- W2MoSi6 [C222], +1.2% biaxial strain in the (100) plane: r2SCAN volume per atom 13.6 Å^3/atom
- cubic MnGa₄ [Im3̄m], uniaxially strained by +1.5% along [111]: PBE volume per atom 17.9 Å^3/atom
- ZrPtS₂Se₂, two-dimensional (2D) nanosheet, +0.75% in-plane uniaxial strain perpendicular to the shortest lattice vector: PBE calculated bandgap 0.57 eV
- tetragonal Mg₂Co₃Ni₃C₂ [P4̄m2], -1.5% isotropic strain within the (001) plane: MACE-MPA-0 (machine-learned potential) volume per atom 10.6 Å^3/atom
- rhombohedral ScGaN₂ [R3̄m]: PET-MAD-S 1.6 (machine-learned potential) shear modulus (VRH average) 111.6 GPa, E_VRH 287.9 GPa, c11 445.7 GPa, c12 145.5 GPa, c13 107.3 GPa, c33 441.1 GPa
- tetragonal Ge₂CO₂ [I4̄m2], +0.5% isotropic strain within the (001) plane: r²SCAN+D3(BJ) strain energy per atom 0.529 meV per atom, average in-plane stress (tensile positive) 1.509 GPa
- orthorhombic GeSi₃O₈ [Cmmm]: HSEsol calculated bandgap 5.75 eV
- 1T-chromium diselenide, -1.5% isotropic strain within the (0001) plane: LDA calculated bandgap 0.00 eV; vs experiment: CrSe2 (1H (trigonal prismatic) monolayer, P63/mmc): band gap = 0.75 eV (monolayer, film, nanostructure, scanning tunneling spectroscopy)